{"compound": "tetragonal AgCuHgSiSe4", "space_group": "I-4", "method": "LC-ωPBE", "theoretical widest gap near the Fermi level [eV]": 5.324, "theoretical gap between filled and empty levels [eV]": 5.324}
{"compound": "orthorhombic strontium zirconium oxide", "space_group": "Pnma", "system": "point defect Mo_Zr, dopant: Mo, 12.5%", "method": "r2SCAN meta-GGA", "remark": "doubtful: differences from other cells or methods may come from unequal k-meshes, smearings or other settings", "largest spin moment on one atom [μB]": 1.199}
{"compound": "monoclinic Lu5Ir2", "space_group": "C2/c", "experimental value": "volume 23.72 Å³/atom (diffraction)", "method": "r2SCAN meta-GGA", "volume [Å³/atom]": 24.1}
{"compound": "tetragonal CaPd4Bi2", "space_group": "P42/mnm", "method": "r2SCAN meta-GGA", "density of states within about 0.4 eV of the Fermi level [states/eV per atom]": 0.506}
{"compound": "hexagonal PtAg5", "space_group": "P-6m2", "system": "point defect Au_Ag (site 2 of 3), 1 out of 20", "method": "r2SCAN meta-GGA", "remark": "doubtful", "density of states within about 0.4 eV of the Fermi level [states/eV per atom]": 0.332}
{"compound": "cubic TiFe3C", "space_group": "Pm-3m", "system": "point defect W_Ti, 1 out of 8", "method": "r2SCAN meta-GGA", "density of states within about 0.4 eV of the Fermi level [states/eV per atom]": 0.567}
{"compound": "half-Heusler CePtBi", "method": "r2SCAN meta-GGA", "net magnetic moment [μB/atom]": 0.33}
{"compound": "tetragonal Y5CuGa4", "space_group": "P4/mmm", "system": "(110) surface plane, film 9.8 angstroms in thickness", "method": "DFT (PBEsol)", "density of states within about 0.2 eV of the Fermi level [states/eV per atom]": 0.638}